Simulation summary

Task: estimate the PET-MAD-S 1.6 (machine-learned potential) result for tetragonal FrIn2Cl3 (space group I4/mmm).
Answer: volume 37.0 Å³ per atom

Task: estimate the AM05 result for Nb2CSb MAX phase.
Answer: volume 15.4 Å³ per atom

Task: estimate the r2SCAN result for rhombohedral BaB2HfO6 (space group R-3).
Answer: volume 13.0 Å³ per atom
In the lab, BaB2HfO6 (R3c) shows a volume of 13.00 Å³/atom (295 K, diffraction).

Q: What does HSEsol give for ScGa2 (space group Cmcm)?
A: The volume is 17.9 Å³ per atom.
As measured, ScGa2 (Imma) has a volume of 18.06 Å³/atom (diffraction).

Q: What does N12 give for orthorhombic MgZn5Te6 (space group Pmm2)?
A: The volume is 29.0 Å³ per atom.

Q: What does HSE06+D3(BJ) give for monoclinic fluorosulfuryl azide (space group Cc)?
A: The volume is 14.6 Å³ per atom.

Task: estimate the HSE06 result for trigonal Sr2H2O2ClBr (space group P3m1).
Answer: volume 19.6 Å³ per atom

Q: What does SG4 give for V8NiPd3 (space group C2/m)?
A: The volume is 13.1 Å³ per atom.

Q: What does PET-OMat-S+D3(BJ) (machine-learned potential) give for tetragonal BaAg2SiS4 (space group I-42m)?
A: The volume is 22.4 Å³ per atom.

Q: What does PBEsol give for tetragonal yttrium oxytelluride (space group I4/mmm) (uniaxially strained by +0.8% along [100])?
A: The volume is 18.7 Å³ per atom.

Q: What does HSE06 give for B1 indium nitride (uniaxially strained by -1% along [111])?
A: The volume is 12.4 Å³ per atom.
When unstrained InN (P63mc) is measured, the volume is 15.39 Å³/atom (diffraction).

Task: estimate the HSE06 result for tetragonal Pb4ZnS5 (space group I4).
Answer: volume 25.0 Å³ per atom

Task: estimate the r2SCAN-L result for orthorhombic magnesium metastannate (space group Cmcm).
Answer: volume 10.9 Å³ per atom

Q: What does PBEsol give for tetragonal Cs2Rb2OIBr (space group I4mm)?
A: The volume is 39.9 Å³ per atom.

Task: estimate the MACE-MPA-0 (machine-learned potential) result for tetragonal Rh4Ni (space group I4/m).
Answer: volume 13.6 Å³ per atom

Task: estimate the SCAN result for trigonal ordered CdS0.5Te0.5 (space group P3m1).
Answer: volume 29.6 Å³ per atom